Computed values

Cr3Te4 (R-3, no. 148) was studied in r²SCAN, where its density of states within about 0.4 eV of the Fermi level equals 0.561 states/eV per atom.
Within HSE06, W2Ti2S3Te5 (P3m1, no. 156) is found to have a density of states within about 0.4 eV of the Fermi level of 0.213 states/eV per atom.
TiWS2Se2 (P-3m1, no. 164) was studied in r²SCAN+D3(BJ), where its density of states within about 0.4 eV of the Fermi level equals 0.247 states/eV per atom.
Y2Co6Al3B (P-6m2, no. 187) (in the Y2Ir6Al3B lattice) was studied in mTASK, where its density of states within about 0.4 eV of the Fermi level equals 0.410 states/eV per atom, its spin polarisation near the Fermi level equals 11.04 % and its largest spin moment on one atom equals 1.764 μB.
As measured, UAu2 (P6/mmm) has an ordered moment of 1 μB (for U, 2 K, magnetometry and neutron diffraction). UAu2 (Cmmm) was studied in AM05+SOC, where its density of states within about 0.4 eV of the Fermi level equals 1.588 states/eV per atom, its largest spin moment on one atom equals 2.186 μB and its largest orbital moment on one atom, in size equals 1.462 μB.
AlCrRh4Ga2 (P4/mmm, no. 123) (at p = 9 GPa) was studied in HSE06, where its density of states within about 0.4 eV of the Fermi level equals 0.327 states/eV per atom and its largest spin moment on one atom equals 3.280 μB.
Within r²SCAN-L, ScRhCoSi2 (C2) (+1% uniaxial strain along [100]) is found to have a density of states within about 0.4 eV of the Fermi level of 0.524 states/eV per atom.
Sb2InSn (Cmmm, no. 65) was studied in r²SCAN, where its density of states within about 0.4 eV of the Fermi level equals 0.506 states/eV per atom.
Within HSE06, Ta8Ru3Zn (P4/mmm, no. 123) (at p = 12 GPa) is found to have a density of states within about 0.4 eV of the Fermi level of 0.532 states/eV per atom.
NbSn4S8Se2 (P3m1, no. 156) was studied in r²SCAN, where its density of states within about 0.4 eV of the Fermi level equals 0.156 states/eV per atom.
NbSnS4 (Pmmn, no. 59) was studied in r²SCAN, where its density of states within about 0.4 eV of the Fermi level equals 0.361 states/eV per atom.
Ta2WPtSe8 (P-6m2, no. 187) was studied in rev-vdW-DF2, where its density of states within about 0.4 eV of the Fermi level equals 0.552 states/eV per atom.